Computed values

DFT-PBEsol gives calcium boride (CaB6) [Pm-3m] (remark: without LO-TO splitting) an ω_max(Γ) of 1306 cm^-1. When CaB6 (Pm-3m) is measured, the highest zone-centre phonon is 1279 cm⁻¹ (powder, Raman at ambient pressure).
DFT (LDA) gives hexagonal trilithium phosphide (+2% biaxial strain in (11-20), no Poisson relaxation) an electron effective mass of 0.30 m_e.